compound	symmetry	case	measured	method	remark	average volume per atom [Å3/atom]
orthorhombic Gd3Zn4Ge4	Immm	-	-	PBE+U	-	20
hexagonal YGa2	P6/mmm	-	volume 21.05 Å³/atom (diffraction)	r2SCAN	-	21
Li4SiGeO6	Cm	-2.4% uniaxial strain along [001]	-	rigid-ion Morse (force field)	-	10
γ′-trinickel aluminide	Pm-3m	-	-	PBEsol	-	11
tetragonal SnPbSeTe	P4/mmm	uniaxial strain ε = +3% along [001]	-	PBE	-	33
trigonal Ga2CS	P3m1	-	-	PBEsol	doubtful	16
monoclinic Li2CoGeO4	P2/m	uniaxial strain ε = +2% along [010]	-	PET-OMat-S (machine-learned potential)	-	9
tetragonal HfVO4	P-4m2	-	-	LDA	-	10
monoclinic Ti2NbVN4	C2/m	-	-	PBEsol	-	9
marcasite-type ruthenium diphosphide	Pnnm	-	volume 14.42 Å³/atom (diffraction)	LDA	-	14
Ti8CN3	P2/m	at 3 GPa	-	PBEsol	-	12
orthorhombic ScVGaAs	Pmn21	P = 8 GPa	-	PET-MAD-S 1.6 (machine-learned potential)	-	15
IrTe2	Pa-3	+1.5% uniaxial strain along [111]	unstrained IrTe2 (C2): volume 23.77 Å³/atom (100 K, diffraction)	PBE	-	23
Cs4TiSnI12	R-3m	-	-	PBE	-	47
tetragonal silicon disulfide	I-42d	-	volume 21.34 Å³/atom (diffraction)	PET-OMat-S+D3(BJ) (machine-learned potential)	-	21
tetragonal Pd5B	I4/mmm	uniaxial strain ε = +2.4% along [110]	-	PBE	-	14